Simulation summary

Ir2Ag3 in R-3m / hybrid DFT (HSE06) / bulk modulus B0: 185 GPa
Sc4Ti2MgZnN2 in I4/mmm / DFT (r2SCAN) (remark: without LO-TO splitting) / highest Γ-point phonon frequency: 541 cm^-1
Ta2Nb5 in I4/mmm / optB88-vdW / formation enthalpy: 0.00 eV/atom
In2S2Se in I4_1md / DD-r²SCANH / theoretical electronic band gap: 3.41 eV
AlPOSe3 in P1 / r²SCAN+D3(BJ) / cell volume per atom: 23.4 Å³/atom
SiBiSe3 in P-31m / PET-OMat-S+D3(BJ) (machine-learned potential) / cell volume per atom: 26.8 Å³/atom
LaTaSi3 in P6_3/mmc / DFT (PBEsol) / cell volume per atom: 18.9 Å³/atom
YAgS2 in P-3m1 / PET-OMAD-S+D3(BJ) (machine-learned potential) / bulk modulus B0: 79 GPa
RbCa2TaO5 in Immm / DFT (PBEsol) / effective mass of electrons: 1.02 m₀
ScTiN in P3m1 / DFT (PBEsol) / cell volume per atom: 13.8 Å³/atom
MgCd2ZnSe4 in Cm / MACE-MPA-0 (machine-learned potential) / polycrystalline shear wave velocity: 1.865 km/s / Debye temperature derived from elastic moduli: 205.7 K
calcium chloride in Fm-3m / PET-OMat-S (machine-learned potential) / cell volume per atom: 25.6 Å³/atom [lab value: CaCl2 (Pnnm): volume = 28.09 Å³/atom (diffraction)]
BaSrBiSbO6 in R3 / DFT (PBEsol) / lowest optical phonon frequency at Γ (imaginary shown as negative): 65.93 cm^-1
PbBi2ZrO6 in R3 / DFT (r2SCAN) (remark: without LO-TO splitting) / highest Γ-point phonon frequency: 600 cm^-1
Al6P5As in P-4m2 / DFT (PBEsol) / reciprocal of the direction-averaged inverse hole effective mass: 0.351 m₀ / modulus of rigidity (Hill average): 44.60 GPa / polycrystalline Young's modulus (Hill): 113.8 GPa / elastic stiffness c11: 152.9 GPa / elastic stiffness c12: 36.34 GPa
WRuNi2 in I-4m2 / hybrid DFT (HSE06) / lowest optical phonon frequency at Γ (imaginary shown as negative): 133.5 cm^-1